First-principles data

Crystal, Space group, Method, Volume [Å^3/atom], experimental value
orthorhombic Sn, Pmma, r2SCAN, 37.5, "Sn (I41/amd): volume 27.06 Å³/atom (298 K, diffraction)"
tetragonal LaRu₂P₂ (lanthanum ruthenium phosphide), I4/mmm, PBE, 17.8, -